Simulation summary

1. orthorhombic V4MoSn in Cmmm, no. 65: r²SCAN NN V–V separation 2.55 Å, minimum V–Mo interatomic distance 2.72 Å, minimum V–Sn interatomic distance 2.74 Å
2. Pb3V2O8 in R-3m: r²SCAN V/N 14.5 A^3/atom; vs lab value: volume = 16.27 Å³/atom (diffraction)
3. triclinic C10H22Cl2CuN2O8S2 in P-1, no. 2: r2SCAN+rVV10 per-atom electron population of the occupied N(2p) states 3.6, centroid of the occupied N 2p PDOS (E_VBM = 0) -6.19 eV, per-atom electron population of the occupied H(1s) states 0.6, centroid of the occupied H 1s PDOS (E_VBM = 0) -6.12 eV, per-atom electron population of the occupied Cu(3d) states 9.4, centroid of the occupied Cu 3d PDOS (E_VBM = 0) -2.76 eV
4. monoclinic Ca2Ni2Al3 in C2/m, no. 12: r²SCAN Bader volume averaged over Ca sites 14.7 Å³, Bader volume averaged over Ni sites 27.4 Å³, Bader volume averaged over Al sites 15.6 Å³
5. monoclinic RbCrP2Se3S4 in C2, no. 5: r2SCAN+rVV10 effective electron mass in the b direction 2.9 m0, electron effective mass at 10° from [101] 15 m0, effective electron mass at 23° to the c direction 27 m0
6. Ce2PrTbN4 in P2/m: r²SCAN ΔHf -1.71 eV per atom
7. orthorhombic MgPd3Ga in Cmcm, no. 63: r²SCAN average net Bader charge per Mg atom 1.61 e, average net Bader charge per Pd atom -0.69 e, average net Bader charge per Ga atom 0.45 e
8. tetragonal LaPd2SbAs in P4/nmm, no. 129: r²SCAN Fermi-level density of states 0.32 per eV per atom
9. Sr2CoSnO6 in P4/mmm: r2SCAN+U total magnetic moment per atom 0.00 μ_B/atom
10. trigonal CsKSeO3 in P-3m1, no. 164: r²SCAN conduction-band density-of-states effective mass 2.7 m0, effective conduction band density of states (300 K) 1.1e+20 cm⁻³, E_CB2 − E_CB1 0.53 eV, mh 4.1 m0, effective hole mass for density of states calculations 11 m0, NV (300 K) 9.1e+20 cm⁻³
11. monoclinic Sr3Sc2Bi4 in C2/m, no. 12: r2SCAN+rVV10 average net Bader charge per Sr atom 1.41 e, average net Bader charge per Sc atom 1.48 e, average net Bader charge per Bi atom -1.80 e
12. KEuMnO3 in Cmcm: r2SCAN+U largest on-site spin moment (sphere-integrated) 6.09 μB, relative energy of the lowest-lying non-altermagnetic spin structure (lowest altermagnet taken as zero) -28 meV per magnetic atom
13. monoclinic Pd2VSe3 in P2_1/m, no. 11: r2SCAN+rVV10 largest on-site spin moment (sphere-integrated) 0.52 μB
14. Hf4Co7Ge6 in Im-3m: r²SCAN average net Bader charge per Hf atom 1.69 e, average net Bader charge per Co atom -0.44 e, average net Bader charge per Ge atom -0.61 e
15. monoclinic AgHg2InS4 in Cm, no. 8: HSE06 computed E_gap 0.69 eV
16. monoclinic SrSO3 in P2_1/m, no. 11: r²SCAN energy separation ΔE to the next valence band 0.03 eV